DFT results

Measurements on MgSiN2 (wurtzite-type superstructure, orthorhombic, Pna21) find a band gap of 5.6 eV (powder, X-ray absorption and emission spectroscopy). We ran GW (G0W0 from PBE) on MgSiN2 (P3m1) and found that its calculated energy gap is 2.94 eV.
We ran B3LYP on Cd3HgS2Se2 (Pmm2) (-1.5% biaxial strain in the (100) plane) and found that its calculated direct band gap is 1.576 eV.
When NiFe$_{2}$ (#67) is calculated with DFT-r2SCAN, the total magnetic moment per atom is 2.01 μB per atom.
We ran r2SCAN+D3(BJ) on ZnCdTe$_{2}$ (#156) and found that its calculated direct band gap is 1.315 eV.